[GGA-PBEsol] tetragonal ordered Si0.5Ge0.5 (No. 119), +1% uniaxial strain along [110]: lowest zone-center optical phonon frequency (negative if imaginary) = 78.28 cm^-1
[GW (G0W0 from PBE)] tausonite (TiSrO3), -1% biaxial strain in the (001) plane: calculated electronic band gap = 3.21 eV [observed: unstrained TiSrO3 (Pm-3m): band gap 3.2 eV (bulk)]
[MACE-MPA-0 (machine-learned potential)] rhombohedral Mo-Rh-Ni-Al compound Mo2RhNiAl4 (No. 166), at 12 GPa: volume per atom = 13.0 A^3/atom
[PET-OMat-S (machine-learned potential)] monoclinic cobalt platinum nickel silicide (CoPt2NiSi4) (No. 6): volume per atom = 13.6 A^3/atom
[MACE-MPA-0 (machine-learned potential)] Ni3ZnN (Pm-3m): formation enthalpy = -0.17 eV per atom
[PET-OMat-S (machine-learned potential)] hcp Y (No. 194), +1.5% uniaxial strain along [11-20], other dimensions held: lowest zone-center optical phonon frequency (negative if imaginary) = 78.50 cm^-1
[AM05] orthorhombic Mn-Fe-Pd-Ni compound Mn3FePd3Ni (No. 44), +3% uniaxial strain along [100], other dimensions held (remark: not the ground state): average DOS within approximately ±0.2 eV of the Fermi level = 0.839 states/eV per atom, near-EF spin polarization = -64.40 %, highest spin magnetic moment among all atomic sites = 3.734 μB
[LDA] wurtzite InSb (P63mc), +1% biaxial strain in the (11-20) plane: strain-induced change in total energy = 1.740 meV per atom, avg. in-plane stress (+ = tension) = 0.849 GPa
[TPSS] tetragonal tantalum molybdenum nitride (TaMoN2) (No. 123) (remark: doubtful): mean Fermi speed = 5.786 10⁵ m/s
[vdW-DF-cx] TaVO5 (P2/m), at 2.5 GPa: calculated minimum direct band gap = 1.005 eV
[SevenNet-0 (machine-learned potential)] tetragonal strontium cerium copper oxide (SrCeCuO4) (No. 107): volume per atom = 13.2 A^3/atom
[PBE+D3(BJ)] hexagonal ordered GaSe0.25S0.75 (No. 187): density ρ = 4.196 g/cc, avg. NN distance rNN = 2.387 Å, a = 3.650 Å, unit cell dimension c = 31.15 Å
[PBE0@PBE] tetragonal ordered Sn0.5Ge0.5O (No. 129), +3% uniaxial strain along [110]: calculated minimum direct band gap = 3.239 eV
[RPBE] trigonal ordered Si0.5Sn0.5 (No. 164): volume per atom = 28.4 A^3/atom
[GGA-PBE] hexagonal-diamond Ge (P63/mmc), -1% biaxial strain in the (0001) plane: relative change in the (0001) interplanar spacing = 0.273 %
[PET-OMat-S (machine-learned potential)] tetragonal Ba-Bi-Pb compound BaBi2Pb (No. 123): formation enthalpy = -0.41 eV per atom
[LAK] rhombohedral indium gallium aluminum antimonide (In3Ga3AlSb7) (No. 160), -3% uniaxial strain along [0001]: strain-induced change in total energy = 8.206 meV per atom, longitudinal stress in uniaxial tension (+) or compression (−) = -2.523 GPa
[GGA-PBE] tetragonal copper zinc tin sulfide (Cu2ZnSnS4) (No. 82), +1.6% uniaxial strain along [001], other dimensions held: avg. NN distance rNN = 2.357 Å, d_min(Zn–first shell) = 2.381 Å, distance from zinc to the furthest atom in its first coordination sphere = 2.381 Å
[GGA-PBE] rhombohedral strontium aluminum hafnium oxide (SrAl2HfO6) (No. 155): a = 5.302 Å, unit cell dimension c = 12.91 Å, density ρ = 6.595 g/cc, avg. NN distance rNN = 1.972 Å
[GGA-PBEsol] wurtzite InP (P63mc), +1.2% uniaxial strain along [0001]: volume per atom = 25.6 A^3/atom [observed: unstrained InP (F-43m): volume 25.41 Å³/atom (diffraction)]
[GGA-PBE] monoclinic lithium scandium tantalum sulfide (Li2ScTaS4) (No. 10), +1.5% uniaxial strain along [010]: average DOS within approximately ±0.2 eV of the Fermi level = 0.356 states/eV per atom, strain-induced change in total energy = 1.488 meV per atom, longitudinal stress in uniaxial tension (+) or compression (−) = 1.891 GPa
[CHGNet 0.3.0 (machine-learned potential)] tetragonal barium yttrium tantalum oxide (Ba2YTaO6) (No. 123), +1% uniaxial strain along [110]: volume per atom = 15.8 A^3/atom
[PBE+D4] chalcopyrite InCuSe2 (No. 122), +2.4% uniaxial strain along [110]: strain-induced change in total energy = 2.541 meV per atom, longitudinal stress in uniaxial tension (+) or compression (−) = 1.398 GPa
[LDA] tetragonal strontium calcium hafnium oxide (SrCaHf2O6) (No. 121), -2.4% biaxial strain in the (001) plane: volume per atom = 12.3 A^3/atom